DFT results

chalcopyrite cadmium tin arsenide, temperature: 300
functional: Boltzmann equation in the hybrid HSE06
mean lattice thermal conductivity at 300 K by the Boltzmann equation in HSE06: 9.29 W/(m K)
lattice thermal conductivity in its worst direction at 300 K by the Boltzmann equation in HSE06: 9.26 W/(m K)
ratio of the best direction's lattice thermal conductivity to the worst's at 300 K by the Boltzmann equation in HSE06: 1.01
mean width of the phonons, as a share of their frequency, at 300 K by the Boltzmann equation in HSE06: 1.31 %
share of the lattice thermal conductivity that is tunnelling between modes at 300 K by the Boltzmann equation in HSE06: 1.34 %
experimental value: thermal conductivity 4 W/(m K) (chalcopyrite, 300 K)

magnesium aluminum oxide spinel, temperature: 300
functional: Boltzmann equation in the hybrid HSE06
mean lattice thermal conductivity at 300 K by the Boltzmann equation in HSE06: 36.16 W/(m K)
lattice thermal conductivity in its worst direction at 300 K by the Boltzmann equation in HSE06: 36.16 W/(m K)
ratio of the best direction's lattice thermal conductivity to the worst's at 300 K by the Boltzmann equation in HSE06: 1.00
mean width of the phonons, as a share of their frequency, at 300 K by the Boltzmann equation in HSE06: 0.79 %
share of the lattice thermal conductivity that is tunnelling between modes at 300 K by the Boltzmann equation in HSE06: 3.45 %
experimental value: thermal conductivity 0.15 W/(cm K) (spinel, single crystal, 298 K)

1T-hafnium diselenide, temperature: 300
functional: Boltzmann equation in the hybrid HSE06+D3
mean lattice thermal conductivity at 300 K by the Boltzmann equation in HSE06: 9.30 W/(m K)
lattice thermal conductivity in its worst direction at 300 K by the Boltzmann equation in HSE06: 3.20 W/(m K)
ratio of the best direction's lattice thermal conductivity to the worst's at 300 K by the Boltzmann equation in HSE06: 3.86
mean width of the phonons, as a share of their frequency, at 300 K by the Boltzmann equation in HSE06: 2.19 %
share of the lattice thermal conductivity that is tunnelling between modes at 300 K by the Boltzmann equation in HSE06: 0.75 %

titanium trisulfide in No. 11, temperature: 300
functional: Boltzmann equation in the hybrid HSE06+D3
mean lattice thermal conductivity at 300 K by the Boltzmann equation in HSE06: 11.02 W/(m K)
lattice thermal conductivity in its worst direction at 300 K by the Boltzmann equation in HSE06: 2.35 W/(m K)
ratio of the best direction's lattice thermal conductivity to the worst's at 300 K by the Boltzmann equation in HSE06: 8.27
mean width of the phonons, as a share of their frequency, at 300 K by the Boltzmann equation in HSE06: 1.73 %
share of the lattice thermal conductivity that is tunnelling between modes at 300 K by the Boltzmann equation in HSE06: 1.52 %
experimental value: thermal conductivity 3.7 W/(m K) (polycrystal, 95% dense, 325 K, laser flash diffusivity)

lithium orthotitanate in No. 63, temperature: 300
functional: Boltzmann equation in the hybrid HSE06
mean lattice thermal conductivity at 300 K by the Boltzmann equation in HSE06: 8.89 W/(m K)
lattice thermal conductivity in its worst direction at 300 K by the Boltzmann equation in HSE06: 7.53 W/(m K)
ratio of the best direction's lattice thermal conductivity to the worst's at 300 K by the Boltzmann equation in HSE06: 1.43
mean width of the phonons, as a share of their frequency, at 300 K by the Boltzmann equation in HSE06: 2.39 %
share of the lattice thermal conductivity that is tunnelling between modes at 300 K by the Boltzmann equation in HSE06: 8.59 %

ScGaO3 in No. 12, temperature: 300
functional: Boltzmann equation in the hybrid HSE06
mean lattice thermal conductivity at 300 K by the Boltzmann equation in HSE06: 22.45 W/(m K)
lattice thermal conductivity in HSE06 at 300 K in the worst direction: 15.5 W/(m K)
ratio of the best direction's lattice thermal conductivity to the worst's at 300 K by the Boltzmann equation in HSE06: 2.13
mean width of the phonons, as a share of their frequency, at 300 K by the Boltzmann equation in HSE06: 1.01 %
share of the lattice thermal conductivity that is tunnelling between modes at 300 K by the Boltzmann equation in HSE06: 1.38 %

Y2MgTe4 in No. 227, temperature: 300
functional: Boltzmann equation in the hybrid HSE06
mean lattice thermal conductivity at 300 K by the Boltzmann equation in HSE06: 3.47 W/(m K)
lattice thermal conductivity in its worst direction at 300 K by the Boltzmann equation in HSE06: 3.47 W/(m K)
ratio of the best direction's lattice thermal conductivity to the worst's at 300 K by the Boltzmann equation in HSE06: 1.00
mean width of the phonons, as a share of their frequency, at 300 K by the Boltzmann equation in HSE06: 1.19 %
share of the lattice thermal conductivity that is tunnelling between modes at 300 K by the Boltzmann equation in HSE06: 3.47 %

GaTiO3 in P-3, temperature: 300
functional: Boltzmann equation in the hybrid HSE06
mean lattice thermal conductivity at 300 K by the Boltzmann equation in HSE06: 13.63 W/(m K)
lattice thermal conductivity in its worst direction at 300 K by the Boltzmann equation in HSE06: 11.21 W/(m K)
ratio of the best direction's lattice thermal conductivity to the worst's at 300 K by the Boltzmann equation in HSE06: 1.32
mean width of the phonons, as a share of their frequency, at 300 K by the Boltzmann equation in HSE06: 3.18 %

MnV2O5 in No. 63, temperature: 300
functional: Boltzmann equation in the hybrid HSE06
remark: without scattering by spins
mean lattice thermal conductivity at 300 K by the Boltzmann equation in HSE06: 4.87 W/(m K)
lattice thermal conductivity in HSE06 at 300 K in the worst direction: 3.45 W/(m K)
ratio of the lattice thermal conductivity in HSE06 at 300 K in the best direction to that in the worst: 1.73

Ag2GaAlO4 in No. 164, temperature: 300
functional: Boltzmann equation in the hybrid HSE06
mean lattice thermal conductivity at 300 K by the Boltzmann equation in HSE06: 25.93 W/(m K)
lattice thermal conductivity in its worst direction at 300 K by the Boltzmann equation in HSE06: 25.87 W/(m K)
ratio of the best direction's lattice thermal conductivity to the worst's at 300 K by the Boltzmann equation in HSE06: 1.01
mean width of the phonons, as a share of their frequency, at 300 K by the Boltzmann equation in HSE06: 1.21 %
share of the lattice thermal conductivity that is tunnelling between modes at 300 K by the Boltzmann equation in HSE06: 1.06 %

cadmium telluride, temperature: 300
functional: Boltzmann equation in the hybrid HSE06
mean lattice thermal conductivity at 300 K by the Boltzmann equation in HSE06: 6.84 W/(m K)
lattice thermal conductivity in its worst direction at 300 K by the Boltzmann equation in HSE06: 6.84 W/(m K)
ratio of the best direction's lattice thermal conductivity to the worst's at 300 K by the Boltzmann equation in HSE06: 1.00
mean width of the phonons, as a share of their frequency, at 300 K by the Boltzmann equation in HSE06: 2.20 %
experimental value: thermal conductivity 5.9 W/(m K) (300 K)

Ca2YbO3 in No. 164, temperature: 300
functional: Boltzmann equation in the hybrid HSE06
mean lattice thermal conductivity at 300 K by the Boltzmann equation in HSE06: 7.85 W/(m K)
lattice thermal conductivity in its worst direction at 300 K by the Boltzmann equation in HSE06: 5.09 W/(m K)
ratio of the best direction's lattice thermal conductivity to the worst's at 300 K by the Boltzmann equation in HSE06: 1.82
mean width of the phonons, as a share of their frequency, at 300 K by the Boltzmann equation in HSE06: 1.88 %
share of the lattice thermal conductivity that is tunnelling between modes at 300 K by the Boltzmann equation in HSE06: 3.61 %

chalcopyrite CuBS2, temperature: 300
functional: Boltzmann equation in the hybrid HSE06
mean lattice thermal conductivity at 300 K by the Boltzmann equation in HSE06: 10.84 W/(m K)
lattice thermal conductivity in its worst direction at 300 K by the Boltzmann equation in HSE06: 10.24 W/(m K)
ratio of the best direction's lattice thermal conductivity to the worst's at 300 K by the Boltzmann equation in HSE06: 1.18
mean width of the phonons, as a share of their frequency, at 300 K by the Boltzmann equation in HSE06: 1.78 %
share of the lattice thermal conductivity that is tunnelling between modes at 300 K by the Boltzmann equation in HSE06: 2.17 %

chalcopyrite silver indium diselenide, temperature: 300
functional: Boltzmann equation in the hybrid HSE06
mean lattice thermal conductivity at 300 K by the Boltzmann equation in HSE06: 1.51 W/(m K)
lattice thermal conductivity in its worst direction at 300 K by the Boltzmann equation in HSE06: 1.49 W/(m K)
ratio of the best direction's lattice thermal conductivity to the worst's at 300 K by the Boltzmann equation in HSE06: 1.04
mean width of the phonons, as a share of their frequency, at 300 K by the Boltzmann equation in HSE06: 5.57 %
share of the lattice thermal conductivity that is tunnelling between modes at 300 K by the Boltzmann equation in HSE06: 6.88 %
experimental value: thermal conductivity 3 W/(m K) (chalcopyrite, 300 K)

Hg3SeS2 in No. 9, temperature: 300
functional: Boltzmann equation in the hybrid HSE06
remark: k-mesh untested
mean lattice thermal conductivity at 300 K by the Boltzmann equation in HSE06: 0.71 W/(m K)
lattice thermal conductivity in its worst direction at 300 K by the Boltzmann equation in HSE06: 0.68 W/(m K)
ratio of the best direction's lattice thermal conductivity to the worst's at 300 K by the Boltzmann equation in HSE06: 1.07

Ba4Cu2O7 in No. 14, temperature: 300
functional: Boltzmann equation in the hybrid HSE06
mean lattice thermal conductivity at 300 K by the Boltzmann equation in HSE06: 3.31 W/(m K)
lattice thermal conductivity in its worst direction at 300 K by the Boltzmann equation in HSE06: 3.19 W/(m K)
ratio of the best direction's lattice thermal conductivity to the worst's at 300 K by the Boltzmann equation in HSE06: 1.06
mean width of the phonons, as a share of their frequency, at 300 K by the Boltzmann equation in HSE06: 2.78 %
share of the lattice thermal conductivity that is tunnelling between modes at 300 K by the Boltzmann equation in HSE06: 8.89 %

Ga3AlN4 in No. 31, temperature: 300, grain: 50
functional: Boltzmann equation in the hybrid HSE06
mean lattice thermal conductivity at 300 K by the Boltzmann equation in HSE06: 135.74 W/(m K)
lattice thermal conductivity in its worst direction at 300 K by the Boltzmann equation in HSE06: 133.32 W/(m K)
ratio of the best direction's lattice thermal conductivity to the worst's at 300 K by the Boltzmann equation in HSE06: 1.04
mean width of the phonons, as a share of their frequency, at 300 K by the Boltzmann equation in HSE06: 0.34 %
share of the lattice thermal conductivity that is tunnelling between modes at 300 K by the Boltzmann equation in HSE06: 0.13 %
mean lattice thermal conductivity in HSE06 at 300 K in grains of 50 nm: 18.0 W/(m K)

Ga5As3Se3 in No. 8, temperature: 300, grain: 20
functional: Boltzmann equation in the hybrid HSE06
mean lattice thermal conductivity at 300 K by the Boltzmann equation in HSE06: 10.38 W/(m K)
lattice thermal conductivity in its worst direction at 300 K by the Boltzmann equation in HSE06: 9.29 W/(m K)
ratio of the best direction's lattice thermal conductivity to the worst's at 300 K by the Boltzmann equation in HSE06: 1.24
mean width of the phonons, as a share of their frequency, at 300 K by the Boltzmann equation in HSE06: 0.60 %
share of the lattice thermal conductivity that is tunnelling between modes at 300 K by the Boltzmann equation in HSE06: 1.00 %
mean lattice thermal conductivity in HSE06 at 300 K in grains of 20 nm: 2.17 W/(m K)

Li2CuSb in No. 216, temperature: 300
functional: Boltzmann equation in the hybrid HSE06
mean lattice thermal conductivity at 300 K by the Boltzmann equation in HSE06: 3.56 W/(m K)
lattice thermal conductivity in its worst direction at 300 K by the Boltzmann equation in HSE06: 3.56 W/(m K)
ratio of the best direction's lattice thermal conductivity to the worst's at 300 K by the Boltzmann equation in HSE06: 1.00
mean width of the phonons, as a share of their frequency, at 300 K by the Boltzmann equation in HSE06: 3.32 %
share of the lattice thermal conductivity that is tunnelling between modes at 300 K by the Boltzmann equation in HSE06: 6.93 %

BYF in No. 12, temperature: 300
functional: Boltzmann equation in the hybrid HSE06
mean lattice thermal conductivity at 300 K by the Boltzmann equation in HSE06: 2.33 W/(m K)
lattice thermal conductivity in its worst direction at 300 K by the Boltzmann equation in HSE06: 2.01 W/(m K)
ratio of the best direction's lattice thermal conductivity to the worst's at 300 K by the Boltzmann equation in HSE06: 1.40
mean width of the phonons, as a share of their frequency, at 300 K by the Boltzmann equation in HSE06: 4.00 %
share of the lattice thermal conductivity that is tunnelling between modes at 300 K by the Boltzmann equation in HSE06: 21.00 %
experimental value: thermal conductivity 3.5 W/(m K) (monoclinic, 300 K)

LaCrPO6 in No. 9, temperature: 300
functional: Boltzmann equation in the hybrid HSE06
remark: without scattering by spins
mean lattice thermal conductivity at 300 K by the Boltzmann equation in HSE06: 3.83 W/(m K)
lattice thermal conductivity in its worst direction at 300 K by the Boltzmann equation in HSE06: 3.03 W/(m K)
ratio of the best direction's lattice thermal conductivity to the worst's at 300 K by the Boltzmann equation in HSE06: 1.45

tetradymite Bi2Te2S, temperature: 300
functional: Boltzmann equation in the hybrid HSE06+D3
remark: k-mesh untested
mean lattice thermal conductivity at 300 K by the Boltzmann equation in HSE06: 2.59 W/(m K)
lattice thermal conductivity in its worst direction at 300 K by the Boltzmann equation in HSE06: 1.473 W/(m K)
ratio of the best direction's lattice thermal conductivity to the worst's at 300 K by the Boltzmann equation in HSE06: 2.14

BaLaSmCuO5 in No. 65, temperature: 300
functional: Boltzmann equation in the hybrid HSE06
remark: without scattering by spins
mean lattice thermal conductivity at 300 K by the Boltzmann equation in HSE06: 2.56 W/(m K)
lattice thermal conductivity in its worst direction at 300 K by the Boltzmann equation in HSE06: 2.30 W/(m K)
ratio of the best direction's lattice thermal conductivity to the worst's at 300 K by the Boltzmann equation in HSE06: 1.28

boron subarsenide in No. 166, temperature: 300
functional: Boltzmann equation in the hybrid HSE06
mean lattice thermal conductivity at 300 K by the Boltzmann equation in HSE06: 152.85 W/(m K)
lattice thermal conductivity in its worst direction at 300 K by the Boltzmann equation in HSE06: 132.22 W/(m K)
ratio of the best direction's lattice thermal conductivity to the worst's at 300 K by the Boltzmann equation in HSE06: 1.23
mean width of the phonons, as a share of their frequency, at 300 K by the Boltzmann equation in HSE06: 0.17 %
share of the lattice thermal conductivity that is tunnelling between modes at 300 K by the Boltzmann equation in HSE06: 0.12 %
experimental value: thermal conductivity 1.2 W/(cm K) (single crystal, 298 K)

FeIrO4 in I41md, temperature: 300
functional: Boltzmann equation in the hybrid HSE06
remark: without scattering by spins
mean lattice thermal conductivity at 300 K by the Boltzmann equation in HSE06: 17.52 W/(m K)
lattice thermal conductivity in its worst direction at 300 K by the Boltzmann equation in HSE06: 17.30 W/(m K)
ratio of the best direction's lattice thermal conductivity to the worst's at 300 K by the Boltzmann equation in HSE06: 1.04

LiTa3O8 in P21/c, temperature: 300
functional: Boltzmann equation in the hybrid HSE06
mean lattice thermal conductivity at 300 K by the Boltzmann equation in HSE06: 2.90 W/(m K)
lattice thermal conductivity in its worst direction at 300 K by the Boltzmann equation in HSE06: 2.42 W/(m K)
ratio of the best direction's lattice thermal conductivity to the worst's at 300 K by the Boltzmann equation in HSE06: 1.40
mean width of the phonons, as a share of their frequency, at 300 K by the Boltzmann equation in HSE06: 3.22 %
share of the lattice thermal conductivity that is tunnelling between modes at 300 K by the Boltzmann equation in HSE06: 20.39 %

Zn3BeS4 in No. 160, temperature: 300
functional: Boltzmann equation in the hybrid HSE06
mean lattice thermal conductivity at 300 K by the Boltzmann equation in HSE06: 16.91 W/(m K)
lattice thermal conductivity in its worst direction at 300 K by the Boltzmann equation in HSE06: 15.87 W/(m K)
ratio of the best direction's lattice thermal conductivity to the worst's at 300 K by the Boltzmann equation in HSE06: 1.10
mean width of the phonons, as a share of their frequency, at 300 K by the Boltzmann equation in HSE06: 1.30 %
share of the lattice thermal conductivity that is tunnelling between modes at 300 K by the Boltzmann equation in HSE06: 2.00 %

Cu2NiSiO5 in No. 12, temperature: 300
functional: Boltzmann equation in the hybrid HSE06
remark: without scattering by spins
mean lattice thermal conductivity at 300 K by the Boltzmann equation in HSE06: 4.87 W/(m K)
lattice thermal conductivity in its worst direction at 300 K by the Boltzmann equation in HSE06: 3.19 W/(m K)
ratio of the best direction's lattice thermal conductivity to the worst's at 300 K by the Boltzmann equation in HSE06: 2.26

SrZn2O3 in No. 36, temperature: 300, grain: 20
functional: Boltzmann equation in the hybrid HSE06
mean lattice thermal conductivity at 300 K by the Boltzmann equation in HSE06: 5.58 W/(m K)
lattice thermal conductivity in its worst direction at 300 K by the Boltzmann equation in HSE06: 4.49 W/(m K)
ratio of the best direction's lattice thermal conductivity to the worst's at 300 K by the Boltzmann equation in HSE06: 1.45
mean width of the phonons, as a share of their frequency, at 300 K by the Boltzmann equation in HSE06: 2.07 %
share of the lattice thermal conductivity that is tunnelling between modes at 300 K by the Boltzmann equation in HSE06: 4.34 %
mean lattice thermal conductivity in HSE06 at 300 K in grains of 20 nm: 2.57 W/(m K)

NaCl-type scandium arsenide, temperature: 300, grain: 20
functional: Boltzmann equation in the hybrid HSE06
remark: without scattering by electrons; metallic, and in good metals electrons carry most of the heat; the lattice part leaves out scattering by electrons, so may be too high
mean lattice thermal conductivity at 300 K by the Boltzmann equation in HSE06: 40.79 W/(m K)
lattice thermal conductivity in its worst direction at 300 K by the Boltzmann equation in HSE06: 40.79 W/(m K)
ratio of the best direction's lattice thermal conductivity to the worst's at 300 K by the Boltzmann equation in HSE06: 1.00
mean lattice thermal conductivity in HSE06 at 300 K in grains of 20 nm: 12.6 W/(m K)

stannite CuZn2InS4, temperature: 300
functional: Boltzmann equation in the hybrid HSE06
mean lattice thermal conductivity at 300 K by the Boltzmann equation in HSE06: 13.46 W/(m K)
lattice thermal conductivity in its worst direction at 300 K by the Boltzmann equation in HSE06: 13.38 W/(m K)
ratio of the best direction's lattice thermal conductivity to the worst's at 300 K by the Boltzmann equation in HSE06: 1.02
mean width of the phonons, as a share of their frequency, at 300 K by the Boltzmann equation in HSE06: 1.90 %
share of the lattice thermal conductivity that is tunnelling between modes at 300 K by the Boltzmann equation in HSE06: 1.00 %

Ba2IrO5 in No. 62, temperature: 300
functional: Boltzmann equation in the hybrid HSE06
remark: without scattering by spins
mean lattice thermal conductivity at 300 K by the Boltzmann equation in HSE06: 1.16 W/(m K)
lattice thermal conductivity in its worst direction at 300 K by the Boltzmann equation in HSE06: 0.71 W/(m K)
ratio of the best direction's lattice thermal conductivity to the worst's at 300 K by the Boltzmann equation in HSE06: 2.58